First-principles data

MACE-MPA-0+D3(BJ) (machine-learned potential) predicts that NaLi2Rh3S6 [R-3, No. 148] has a volume of 16 Å³/atom.

r²SCAN gives Zr3TiSe4 [Fdd2] a volume of 19 Å³/atom.

PBEsol gives ZrRuSi [Pnma] (+2.4% uniaxial strain along [001]) a volume of 16 Å³/atom. Experiment gives unstrained ZrRuSi (P-62m) a volume of 15.78 Å³/atom (diffraction).

HSE06 predicts that Sr2TeSe [P4/mmm] has a calculated band gap of 1.5 eV.